DFT results

Task: estimate the r2SCAN result for NiPd5 (space group Cmmm).
Answer: mean atomic volume 14.4 Å3/atom

Q: What does r2SCAN give for Lu3ScO6 (space group C2/m)?
A: The mean atomic volume is 14.6 Å3/atom.

Q: What does r2SCAN give for BaPbSe2 (space group Fd-3m)?
A: The mean atomic volume is 33.0 Å3/atom.

Task: estimate the PBEsol result for Cs2Rh2Cu4P5 (space group I4/mmm).
Answer: mean atomic volume 19.4 Å3/atom

Q: What does r2SCAN give for NbRu3Ga4 (space group Im-3m)?
A: The mean atomic volume is 14.2 Å3/atom.

Experimentally, CuO (C2/c) has a volume of 10.13 Å³/atom (diffraction).
Q: What does r2SCAN+U+rVV10 give for CuO (space group P-1)?
A: The mean atomic volume is 9.8 Å3/atom.

Q: What does r2SCAN+rVV10 give for MgSn5Si4Se12 (space group P312)?
A: The mean atomic volume is 27.0 Å3/atom.

Q: What does r2SCAN+rVV10 give for Ir3Pt7Ge2 (space group P3m1)?
A: The mean atomic volume is 14.8 Å3/atom.

Task: estimate the r2SCAN result for PbBe4TiO7 (space group F-43m).
Answer: mean atomic volume 8.8 Å3/atom

Q: What does r2SCAN give for Li2Ba2Sr2Sc2HfO8Te2 (space group I4/mmm)?
A: The mean atomic volume is 17.2 Å3/atom.

Q: What does r2SCAN give for Fe3Zn (space group Fm-3m)?
A: The mean atomic volume is 12.2 Å3/atom.

Task: estimate the r2SCAN+rVV10 result for Cs2Ga7Te (space group P63mc).
Answer: mean atomic volume 28.6 Å3/atom